Calculated properties

CdHgZn2Se4 (P-42m); PBEsol (remark: doubtful); mean lattice thermal conductivity at 300 K: 2.575 W/(m K); lattice thermal conductivity across the c axis at 300 K: 2.706 W/(m K); lattice thermal conductivity along the c axis at 300 K: 2.311 W/(m K); mean lattice thermal conductivity at 300 K with a single isotope of each element: 2.603 W/(m K)
chalcopyrite cadmium germanium diarsenide, uniaxial strain ∥ [110]: -3%; r2SCAN; energy relative to the unstrained cell: 6.050 meV/atom; uniaxial stress, positive in tension: -2.589 GPa
orthorhombic YFeAl<sub>2</sub> (No. 63); optB86b-vdW; density of states within about 0.2 eV of the Fermi level: 1.058 states/eV per atom; spin polarisation near the Fermi level: -33.71 %; largest spin moment on one atom: 1.547 μB
cubic RbNa<sub>2</sub>P (No. 225); LDA; mean electron effective mass: 0.09 electron masses
hexagonal Li<sub>6</sub>AsP (No. 187); PBEsol; volume: 15.0 Å³ per atom
monoclinic CaGe<sub>3</sub>S<sub>4</sub> (No. 6), -1.2% (010) biaxial strain; rVV10; longest distance from Ge to its first shell of neighbours: 3.106 Å; strain normal to the (010) plane: 0.707 %
Mg5SSeTe3 (R3m), +1.6% uniaxial strain along [0001]; r2SCAN (remark: without LO-TO splitting); highest zone-center phonon frequency: 365 cm⁻¹
orthorhombic WRuIr<sub>2</sub> (No. 38); rev-vdW-DF2; density of states within about 0.2 eV of the Fermi level: 0.435 states/eV per atom
monoclinic La<sub>2</sub>Rh<sub>2</sub>Ag (No. 10), +1.2% (001) biaxial strain; r2SCAN; lattice constant a: 4.074 Å; lattice constant b: 3.927 Å; lattice constant c: 7.774 Å; density: 8.179 g/cm³; mean distance to the nearest neighbour: 2.795 Å; shortest distance from La to its first shell of neighbours: 2.890 Å
orthorhombic Cd<sub>3</sub>SSe<sub>2</sub> (No. 71); BEEF-vdW; volume: 23.3 Å³ per atom
orthorhombic LaCuSi<sub>3</sub> (No. 42); PET-OMAD-S (machine-learned potential); volume: 17.1 Å³ per atom
trigonal lutetium oxysulphide (Lu<sub>2</sub>O<sub>2</sub>S) (No. 164); MACE-MPA-0 (machine-learned potential); formation energy: -3.36 eV per atom
monoclinic BeMn<sub>3</sub>S<sub>4</sub> (No. 8); TASK; largest spin moment on one atom: 4.236 μB
trigonal zinc monoselenide (ZnSe) (No. 156); PBEsol; lowest optical phonon at the zone centre (negative if imaginary): 25.27 cm⁻¹
tetragonal K<sub>2</sub>MgCl<sub>2</sub>I<sub>2</sub> (No. 139); HSE06+BSE; refractive index at 589 nm with excitons: 1.957
tetragonal SnHg<sub>4</sub>Se<sub>4</sub>Te (No. 119); LDA; computed band gap: 0.00 eV
orthorhombic SrCaPd<sub>2</sub>Zn (No. 44); r2SCAN+rVV10; density of states within about 0.2 eV of the Fermi level: 0.401 states/eV per atom
orthorhombic In<sub>2</sub>SbPS<sub>6</sub> (No. 31); r2SCAN; formation energy: -0.47 eV per atom
tetragonal BeIn<sub>2</sub>SiN<sub>4</sub> (No. 121); PBEsol (remark: without LO-TO splitting); highest zone-center phonon frequency: 739 cm⁻¹
triclinic Bi<sub>2</sub>In<sub>2</sub>S<sub>5</sub>O (No. 1); PBEsol; longitudinal speed of sound in a polycrystal: 3.779 km/s; transverse speed of sound in a polycrystal: 1.778 km/s; elastic Debye temperature: 209.8 K
tetragonal CsAcF<sub>4</sub> (No. 123); SevenNet-l3i5 (machine-learned potential); bulk modulus: 45 GPa
tetragonal ScRuCo<sub>2</sub>C (No. 123), +2% (001) biaxial strain; PBEsol+SOC; density of states within about 0.2 eV of the Fermi level: 0.443 states/eV per atom; largest spin moment on one atom: 0.569 μB; largest orbital moment on one atom, in size: 0.007 μB
cubic zinc fluorotitanate (ZnTiF<sub>6</sub>) (No. 225), -1.5% (001) biaxial strain; MS-PBEl; computed band gap: 4.59 eV
wurtzite zinc telluride (No. 186), uniaxial strain ∥ [0001]: +3%; bond-order (force field); volume: 27.8 Å³ per atom [lab value: unstrained ZnTe (P63mc): volume 27.59 Å³/atom (diffraction)]